Calculated properties

* tetragonal ordered Cd0.5Hg0.5S (P-4m2): HISS computed minimum direct band gap 1.559 eV
* monoclinic Al1 Au1 S2 (P2/c), (110) face, 15.7-Å-thick slab: HSE06 computed minimum direct band gap 1.945 eV
* rhombohedral O3 Os1 Tl1 (R-3), (11-20) face, 8.2-Å-thick slab: HSE06 computed minimum direct band gap 0.356 eV
* orthorhombic Be1 Cs1 F3 (P212121), (001) face, 12.9-Å-thick slab: HSE06 computed minimum direct band gap 8.292 eV
* stishovite (silica): HSE06 computed minimum direct band gap 7.771 eV; vs expt.: optical gap 8.75 eV (single crystal, 290 K, optical absorption threshold)
* monoclinic Ca1 I4 Li2 (C2/m), (110) face, 17.3-Å-thick slab: LAK computed minimum direct band gap 4.333 eV
* orthorhombic Ba1 H4 Mg1 (Cmcm), (110) face, 3.9-Å-thick slab: HISS computed minimum direct band gap 4.312 eV
* monoclinic cobalt phosphosulfide (P21/c), (010) face, 5.3-Å-thick slab: SG4 (remark: doubtful: the gap is so narrow that the bands may be crossed or inverted) computed minimum direct band gap 0.284 eV